Sr3Fe2O4Cl2 (I4/mmm) / BEEF-vdW / density of states N(E) averaged over approximately EF ± 0.4 eV 0.400 states/eV per atom / spin polarisation near the Fermi level -73.59 % / maximum atom-resolved spin moment 3.134 μB; vs experiment: ordered moment 2.82 μB (for Fe)
Hf2Zr6ON (I4/mmm) / rMS-RPBEl / density of states N(E) averaged over approximately EF ± 0.4 eV 0.798 states/eV per atom
La2IrO5 (I4/m), at 10 GPa / GGA-PBEsol / density of states N(E) averaged over approximately EF ± 0.4 eV 0.520 states/eV per atom
Fe5Ge3 (I4/mcm) / BEEF-vdW / density of states N(E) averaged over approximately EF ± 0.4 eV 0.885 states/eV per atom / spin polarisation near the Fermi level -51.82 % / maximum atom-resolved spin moment 2.137 μB; vs experiment: Fe5Ge3 (B8_2, P63/mmc): ordered moment 1.9 μB (for Fe, 0 K, 2d site)
Co2Cu4Al5In3 (C2) / GGA-PBEsol / density of states N(E) averaged over approximately EF ± 0.4 eV 0.355 states/eV per atom
C3Te2 (Cmce), pressure: 4 GPa / LDA / density of states N(E) averaged over approximately EF ± 0.4 eV 0.425 states/eV per atom
NbMoSi (Pnma), at 15 GPa / r²SCAN / density of states N(E) averaged over approximately EF ± 0.4 eV 0.603 states/eV per atom
Sc6Co3AsP2 (C2), pressure: 10 GPa / BEEF-vdW / density of states N(E) averaged over approximately EF ± 0.4 eV 0.668 states/eV per atom
Ba3Ta2CrO9 (P-3m1), uniaxially strained by +1% along [0001] / r²SCAN+rVV10 / density of states N(E) averaged over approximately EF ± 0.4 eV 0.138 states/eV per atom / spin polarisation near the Fermi level -68.38 % / maximum atom-resolved spin moment 2.310 μB / energy relative to the unstrained structure 1.096 meV/atom / uniaxial normal stress (compression negative) 2.640 GPa
In4Hf3PbTe4 (Pm) / r²SCAN+D3(BJ) / density of states N(E) averaged over approximately EF ± 0.4 eV 0.451 states/eV per atom
Y3ScPt4Ag4 (Cm), uniaxially strained by +2.4% along [100] / r²SCAN / density of states N(E) averaged over approximately EF ± 0.4 eV 0.448 states/eV per atom / energy relative to the unstrained structure 2.967 meV/atom / uniaxial normal stress (compression negative) 1.944 GPa
TiAg (R-3m) / rev-vdW-DF2 / density of states N(E) averaged over approximately EF ± 0.4 eV 1.241 states/eV per atom
La2NiSi3 (P-62m) / MS-PBEl / density of states N(E) averaged over approximately EF ± 0.4 eV 0.441 states/eV per atom
FeO (I4/mmm) / LDA (remark: not the ground state) / density of states N(E) averaged over approximately EF ± 0.4 eV 1.295 states/eV per atom / maximum atom-resolved spin moment 3.292 μB; vs experiment: FeO (Fm-3m): ordered moment 4.03 μB (for Fe, for the composition Fe₀.₉₉O, at 8 K, by neutron diffraction, on a powder)
Sn4Se5Te3 (P3m1) / vdW-DF2 / density of states N(E) averaged over approximately EF ± 0.4 eV 0.507 states/eV per atom
PtPd2Cu9 (P4/mmm), -1% uniaxial strain along [100] / GGA-PBEsol / density of states N(E) averaged over approximately EF ± 0.4 eV 0.431 states/eV per atom / energy relative to the unstrained structure 0.366 meV/atom / uniaxial normal stress (compression negative) -0.922 GPa
GeSi3C3Sn (P3m1) / HSE / density of states N(E) averaged over approximately EF ± 0.4 eV 0.084 states/eV per atom
TaMn2In (P4/mmm), nonmagnetic calculation / WC / density of states N(E) averaged over approximately EF ± 0.4 eV 1.547 states/eV per atom
MgTi2O4 (Fd-3m), uniaxially strained by -1.2% along [111] / BEEF-vdW / density of states N(E) averaged over approximately EF ± 0.4 eV 0.622 states/eV per atom
WTa3Te8 (P-6m2), pressure: 8 GPa / r²SCAN+rVV10 / density of states N(E) averaged over approximately EF ± 0.4 eV 0.548 states/eV per atom
CoRuCu16 (C2/m) / SOGGA / density of states N(E) averaged over approximately EF ± 0.4 eV 0.683 states/eV per atom / spin polarisation near the Fermi level -29.89 % / maximum atom-resolved spin moment 1.366 μB
NbMnAl (P63/mmc), ferromagnetic / rev-vdW-DF2 / density of states N(E) averaged over approximately EF ± 0.4 eV 0.776 states/eV per atom / spin polarisation near the Fermi level -26.82 % / maximum atom-resolved spin moment 2.288 μB
Sr3Ta2O3S4 (P63) / LDA / density of states N(E) averaged over approximately EF ± 0.4 eV 0.282 states/eV per atom
Ir4Mn (C2/m), pressure: 4 GPa / r²SCAN / density of states N(E) averaged over approximately EF ± 0.4 eV 0.786 states/eV per atom / maximum atom-resolved spin moment 3.504 μB